First-principles data

Within r2SCAN meta-GGA, 4H-Ge is found to have a unit-cell edge length a of 4.003 Å and a c-axis lattice parameter of 13.13 Å. In the lab, Ge (P63/mmc) shows a = 3.99, c = 13.107 Å (4-layer polytype, powder X-ray diffraction refinement).
Within PBEsol+D3, a rhombohedral Ga2Al3AsSb4(11-20) slab [R3m] (6.4 Å thick) (remark: doubtful) is found to have a WF of 4.78 eV.
a monoclinic Sc5InN6(010) slab [C2/m] (14.5 Å thick) was studied in DFT (PBE), where its electron affinity (EA) equals 3.07 eV.
MgBe3O4 [Cm] was studied in PBE0@PBE, where its calculated band gap equals 8.00 eV.
alpha-Si3N4 was studied in SevenNet-l3i5 (machine-learned potential), where its E_form equals -1.14 eV/atom. When it is measured, the formation enthalpy is -850.9 kJ/mol (α).
A neutral native tellurium interstitial in rhombohedral ordered PbSe0.5Te0.5 [R-3m] (relative to the pure elements, supercell of 28 atoms) was studied in r2SCAN meta-GGA (remark: doubtful: it includes the strain energy of another functional's geometry), where its E_form equals 2.81 eV.
Within DFT (PBEsol), orthorhombic Al2InGaN3As [Amm2] is found to have a ΔE_mix vs. Amm2 In3GaN3As and Amm2 Al3GaN3As of -63.76 meV per atom.
Within DFT (PBE), a neutral copper interstitial in α-TeO2 (O-rich limit, 24-atom supercell) (remark: doubtful: it includes the strain energy of another functional's geometry) is found to have an E_form of 2.78 eV.
Within HSE06@PBE, a trigonal BaCd2P2(11-20) slab [P-3m1] (6.7 Å thick) is found to have a calculated E_g (direct) of 1.119 eV. Measurements on bulk BaCd2P2 (P-3m1) find a band gap of 1.46 eV (powder, photoluminescence).
A thin (010)-oriented layer of ZrO2 (approx. thickness 8 Å, Ti instead of the outermost Zr) was studied in revPBE, where its valence band maximum below the vacuum level equals 4.90 eV.
a C16 Zr2Rh(101) slab (6.3 Å thick) was studied in r2SCAN meta-GGA, where its WF equals 3.81 eV.
The (010) surface of HfTiGe2 [Amm2] (3.8 Å film) was studied in DFT (PBE), where its surface energy γ equals 1.66 J/m2.
Within DFT (PBE), the (010) surface of orthorhombic NiGe [Pnma] (3.5 Å film) is found to have an electronic DOS in a window of about ±0.4 eV centered on the Fermi energy of 0.657 states/eV per atom.
Oxygen substituting for carbon (next to 6 Ta) in monoclinic Ta2TiC3 [C2/m] (in-plane biaxial strain of -0.75%, (11-20) orientation (pseudocubic {110}), 1-in-12 substitution) was studied in DFT (PBE), where its unit-cell edge length a equals 5.399 Å, its b-axis lattice constant equals 3.163 Å, its c-axis lattice parameter equals 7.603 Å, its ⟨d_NN⟩ (dopant site, 6-fold coordination) equals 2.326 Å and its volume change per atom equals 0.293 %.
The neutral scandium vacancy in rhombohedral Y2ScAlO6 [R-3] (40-atom simulation cell) was studied in r2SCAN meta-GGA, where its average outward displacement of the defect's nearest neighbors equals 0.128 Å and its maximum host-atom displacement equals 0.404 Å.
The neutral aluminum vacancy (site 3 of 4) in orthorhombic Ta3Al5 [Pmmm] (Al-rich limit, 32-atom supercell) was studied in DFT (PBEsol) (remark: doubtful: it includes the strain energy of another functional's geometry), where its E_form equals 1.69 eV.
The neutral oxygen vacancy (next to 3 Sn) in hexagonal Zn2Sn3O8 [P63mc] (26-atom simulation cell) was studied in HSE06@PBE, where its calculated widest DOS gap near the Fermi level E_F equals 1.653 eV and its calculated energy of the lowest unoccupied state relative to the highest occupied state equals 1.653 eV.
Within PBE+D3(BJ), chlorine substituting for selenium (site 1 of 2) in hexagonal WSeS [P-6m2] (doped with 8.33% chlorine) is found to have a calculated widest DOS gap near the Fermi level E_F of 0.279 eV and a calculated energy of the lowest unoccupied state relative to the highest occupied state of 0.000 eV. In the lab, WSeS (P3m1) shows an optical gap of 1.9 eV (film, 1 layer, 0 K, photoluminescence).
orthorhombic ordered PtGe0.5Si0.5 [Pmma] was studied in optB88-vdW, where its calculated band gap equals 0.00 eV.
Within DFT-LDA, the (0001) surface of alpha-quartz GeO2 [P3221] (9.4 Å film) is found to have an electron affinity (EA) of 5.44 eV.
Within HSE06 hybrid DFT, a cubic BaF2(111) slab [Fm-3m] (3.6 Å thick) is found to have a valence band maximum below the vacuum level of 8.58 eV.
a rhombohedral ordered Ge0.25Si0.75(11-20) slab [R3m] (7.8 Å slab, dangling bonds saturated with H) was studied in DFT (PBEsol), where its valence band maximum below the vacuum level equals 4.63 eV.
Within DFT-LDA, the (11-20) surface of Hf4C3N [R-3m] (8.2 Å film) is found to have a WF of 3.88 eV.
tetragonal ordered Zr0.25Ti0.75O2 [I-42m] was studied in DFT (PBE), where its density ρ equals 4.753 g/cm³, its average nearest-neighbor distance ⟨d_NN⟩ equals 1.907 Å, its unit-cell edge length a equals 4.887 Å, its c-axis lattice parameter equals 10.61 Å and its mean Ti–neighbor distance (4 nearest neighbors) equals 1.902 Å.
a B2 MgLi(110) slab (14.5 Å thick) was studied in DFT (PBEsol), where its electronic DOS in a window of about ±0.2 eV centered on the Fermi energy equals 0.507 states/eV per atom.
Scandium substituting for zirconium (site 1 of 2) in orthorhombic Zr2TaNbN4 [Pmm2] (doped with 12.5% scandium) was studied in vdW-DF-C09, where its electronic DOS in a window of about ±0.4 eV centered on the Fermi energy equals 0.346 states/eV per atom.
Within DFT (PBE), In3PAs2 [Imm2] is found to have an atomic volume of 28.5 Å³/atom.
Within DFT (PBEsol), AlGa3As4 [Pm-3m] is found to have a calculated band gap of 0.00 eV. In the lab, Ga0.75Al0.25As (alloy, F-43m) shows a band gap of 1.81 eV (film, 300 K, direct, reflectivity).
Sb2Y3Al3N8 [Pm] was studied in HSE06@PBE, where its calculated band gap equals 0.95 eV.
monoclinic CoPt2NiSi4 [Pm] (with +0.5% equibiaxial strain parallel to (001) in the ordered crystal's frame) was studied in DFT-LDA, where its electronic DOS in a window of about ±0.4 eV centered on the Fermi energy equals 0.276 states/eV per atom.
Within MS2, iron substituting for gallium (next to 4 P) in trigonal Ga3P2As [P3m1] (1-in-12 replacement) (remark: doubtful: it includes the strain energy of another functional's geometry) is found to have a ΔE_sub of 1.80 eV.
Within SevenNet-0 (machine-learned potential), tetragonal CsKH2F4 [I422] is found to have an atomic volume of 17.1 Å³/atom.